- tetragonal In₃GaP₂As₂ (P4̄m2): PBEsol C33 92.70 GPa, C44 41.37 GPa, νH 0.284, theoretical Vickers hardness (Hv, empirical model) 4.827 GPa, polycrystalline longitudinal elastic wave velocity vl 4.543 km/s, transverse acoustic velocity vT in polycrystalline form 2.497 km/s
- 2H-SiC: LDA C33 563.7 GPa, C44 153.9 GPa, νH 0.178, theoretical Vickers hardness (Hv, empirical model) 28.63 GPa, polycrystalline longitudinal elastic wave velocity vl 12.18 km/s, transverse acoustic velocity vT in polycrystalline form 7.624 km/s; vs observed: SiC (6H, P63mc): microindentation hardness = 25 GPa (300 K); SiC (phase not stated): transverse speed of sound = 7.27 km/s; SiC (α (mainly 6H), P63mc): Poisson's ratio = 0.16 (ceramic, pressureless sintered with B, residual graphite, density 3.163 g/cm3, ultrasonic wave speeds); SiC (α, P63mc): longitudinal speed of sound = 12.06 km/s (ceramic, 1% voids, 3.177 g/cm3)
- trigonal Mg₃Zn₂CdO₆ (P31m): PBEsol C33 166.5 GPa, C44 37.54 GPa, νH 0.365, polycrystalline longitudinal elastic wave velocity vl 6.208 km/s, transverse acoustic velocity vT in polycrystalline form 2.860 km/s, elastic-constant Debye temperature TD 413.2 K
- tetragonal GeSnO₂ (P4mm): rev-vdW-DF2 C33 40.34 GPa, C44 26.84 GPa, νH 0.272
- tetragonal RbNaTa₂O₆ (P4/mmm): PBE C33 414.1 GPa, C44 68.77 GPa, νH 0.265, polycrystalline longitudinal elastic wave velocity vl 6.753 km/s, transverse acoustic velocity vT in polycrystalline form 3.820 km/s, elastic-constant Debye temperature TD 537.5 K
- InTe (P63/mmc): PBE+D3(BJ) C33 35.25 GPa, C44 8.83 GPa, νH 0.265
- hexagonal BAs (P6̄m2): r2SCAN+rVV10 C33 23.45 GPa, C44 4.96 GPa, νH 0.235; vs observed: BAs (cubic, F-43m): Poisson's ratio = 0.22
- Ba2SrTi3O9 (P-3m1): PBEsol C33 343.4 GPa, C44 111.7 GPa, νH 0.237, polycrystalline longitudinal elastic wave velocity vl 7.580 km/s, transverse acoustic velocity vT in polycrystalline form 4.450 km/s, elastic-constant Debye temperature TD 636.6 K
- tetragonal HfO₂: AM05 C33 345.2 GPa, C44 27.64 GPa, νH 0.342; vs observed: HfO2 (phase not stated): Poisson's ratio = 0.25 (bulk value)
- CuAu-ordered InGaP₂ (P4̄m2): r2SCAN C33 118.5 GPa, C44 56.62 GPa, νH 0.262, theoretical Vickers hardness (Hv, empirical model) 6.586 GPa, polycrystalline longitudinal elastic wave velocity vl 5.500 km/s, transverse acoustic velocity vT in polycrystalline form 3.122 km/s
- beta-InSe (P63/mmc): PBE+D3(BJ) C33 39.30 GPa, C44 9.05 GPa, νH 0.276
- rhombohedral MgCdSSe (R3m): PBEsol C33 123.5 GPa, C44 37.96 GPa
- Sr2TiNbO6 (P4/mmm): PBEsol C33 363.8 GPa, C44 87.67 GPa
- trigonal CaMg₂Sb₂ (P3̄m1): PBE C33 66.73 GPa, C44 26.74 GPa, νH 0.233, polycrystalline longitudinal elastic wave velocity vl 4.413 km/s, transverse acoustic velocity vT in polycrystalline form 2.603 km/s, elastic-constant Debye temperature TD 279.9 K; vs observed: longitudinal speed of sound = 4.33 km/s (polycrystal), transverse speed of sound = 2.716 km/s (polycrystal)
- trigonal Pb₃STe₂ (P3̄m1): PBE C33 62.21 GPa, C44 38.46 GPa, νH 0.255, polycrystalline longitudinal elastic wave velocity vl 3.123 km/s, transverse acoustic velocity vT in polycrystalline form 1.791 km/s, elastic-constant Debye temperature TD 185.8 K
- BN (P-6m2): vdW-DF-C09 C33 53.43 GPa, C44 10.32 GPa
- rhombohedral Al₂PAs (R3m): PBEsol C33 153.4 GPa, C44 37.43 GPa, νH 0.272, theoretical Vickers hardness (Hv, empirical model) 6.421 GPa, polycrystalline longitudinal elastic wave velocity vl 6.661 km/s, transverse acoustic velocity vT in polycrystalline form 3.725 km/s
- trigonal S (P3₁21): PBE C33 95.60 GPa, C44 1.18 GPa, νH 0.257; vs observed: S (amorphous, glassy): Poisson's ratio = 0.379 (273 K)
- rhombohedral Si₃GeO₈ (R3̄): PBEsol C33 549.8 GPa, C44 233.9 GPa, νH 0.234, polycrystalline longitudinal elastic wave velocity vl 10.59 km/s, transverse acoustic velocity vT in polycrystalline form 6.245 km/s, elastic-constant Debye temperature TD 1044 K
- trigonal Ga₃NPAs (P3m1), in the unit cell of Al₃NPAs: PBEsol C33 208.1 GPa, C44 44.00 GPa, νH 0.300, polycrystalline longitudinal elastic wave velocity vl 5.539 km/s, transverse acoustic velocity vT in polycrystalline form 2.961 km/s, elastic-constant Debye temperature TD 379.0 K
- rhombohedral ScGaO₃ (R32): PBE C33 274.2 GPa, C44 68.92 GPa, νH 0.315, polycrystalline longitudinal elastic wave velocity vl 7.651 km/s, transverse acoustic velocity vT in polycrystalline form 3.973 km/s, elastic-constant Debye temperature TD 595.3 K
- SnGeSb4Te8 (R-3m): rVV10 C33 45.76 GPa, C44 28.41 GPa
- rhombohedral Ge₄Si (R3̄m): r2SCAN C33 171.5 GPa, C44 53.01 GPa, νH 0.195, theoretical Vickers hardness (Hv, empirical model) 8.880 GPa, polycrystalline longitudinal elastic wave velocity vl 5.704 km/s, transverse acoustic velocity vT in polycrystalline form 3.513 km/s
- tetragonal ScSbO₄ (I4̄): r2SCAN C33 21.68 GPa, C44 2.17 GPa, νH 0.217, polycrystalline longitudinal elastic wave velocity vl 2.489 km/s, transverse acoustic velocity vT in polycrystalline form 1.497 km/s, elastic-constant Debye temperature TD 165.1 K
- HfSn2O6 (I4/mmm): PBEsol C33 531.9 GPa, C44 20.11 GPa
- trigonal GaAlP₂ (P3m1): revPBE C33 165.1 GPa, C44 38.34 GPa, νH 0.250, theoretical Vickers hardness (Hv, empirical model) 7.005 GPa, polycrystalline longitudinal elastic wave velocity vl 6.735 km/s, transverse acoustic velocity vT in polycrystalline form 3.888 km/s
- tetragonal Cu₂ScN₂I (I4̄m2): BLYP C33 141.3 GPa, C44 19.73 GPa
- CdI2-type MgI₂: PBEsol+D3 C33 28.27 GPa, C44 7.99 GPa, νH 0.251
- ReMoS2Te2 (P3m1): PBE+D3(BJ) C33 76.09 GPa, C44 26.56 GPa, νH 0.218
- wurtzite GaN (P63mc): r2SCAN+D3(BJ) C33 382.5 GPa, C44 100.5 GPa, νH 0.260, theoretical Vickers hardness (Hv, empirical model) 17.40 GPa, polycrystalline longitudinal elastic wave velocity vl 7.611 km/s, transverse acoustic velocity vT in polycrystalline form 4.337 km/s; vs observed: C33 = 398 GPa (wurtzite, single crystal, bulk), C44 = 105 GPa (wurtzite, single crystal, bulk), Poisson's ratio = 0.18 (single crystal, 298 K), Vickers hardness = 12 GPa (295 K), longitudinal speed of sound = 8 km/s (wurtzite), transverse speed of sound = 4.444 km/s (single crystal, average of measured single-crystal elastic constants)
- cristobalite-type BAsO4 (I-4): LDA C33 115.7 GPa, C44 53.82 GPa, νH 0.202, polycrystalline longitudinal elastic wave velocity vl 5.480 km/s, transverse acoustic velocity vT in polycrystalline form 3.349 km/s, elastic-constant Debye temperature TD 495.4 K
- rhombohedral GaAl₃O₆ (R3̄): r2SCAN C33 351.9 GPa, C44 92.18 GPa, νH 0.243, polycrystalline longitudinal elastic wave velocity vl 9.221 km/s, transverse acoustic velocity vT in polycrystalline form 5.370 km/s, elastic-constant Debye temperature TD 844.8 K